Crystal & Space group & Case & experimental value & Theory & Result \\
\hline
CuCo₂ & P3̄m1 & - & - & PBE & density of states within about 0.2 eV of the Fermi level 0.681 states/eV per atom; mean Fermi velocity 4.032 10⁵ m/s; spin polarisation near the Fermi level -53.46 %; largest spin moment on one atom 1.680 μB \\
Ag₂LiScCl₆ & Fm3̄m & - & - & MS2 & mean electron mass 0.39 electron masses \\
CuSbSe2 & R3m & - & - & LDA & density of states within about 0.2 eV of the Fermi level 0.467 states/eV per atom; mean Fermi velocity 4.745 10⁵ m/s \\
InAlN₂ & Pmn2₁ & - & - & PBEsol & mean electron mass 0.18 electron masses \\
HoNiSb & F-43m & - & - & HSE03 & net moment 1.24 μB per atom \\
GaAlO₃ & Cm & +2% biaxial strain in the (001) plane & GaAlO3 (alloy, R-3c): band gap = 6.45 eV (film, XPS energy-loss onset) & PBE & calculated smallest direct gap 3.099 eV \\
Ge₂SeTe & - & free-standing 2D crystal, +6% biaxial strain in its plane & - & r2SCAN+rVV10 & mean distance to the nearest neighbour 2.609 Å; height between the outermost atoms 8.764 Å; shortest distance from Se to its first shell of neighbours 2.509 Å; longest distance from Se to its first shell of neighbours 2.688 Å \\
Tb₂BiO₂ & I4/mmm & - & - & PBE & volume 21.0 Å³ per atom \\